C19H18O (C2): theory against experiment

Volume: expt.: 9.56 Å³/atom (296 K, diffraction) | calculated: r2SCAN+rVV10 8.78 Å³/atom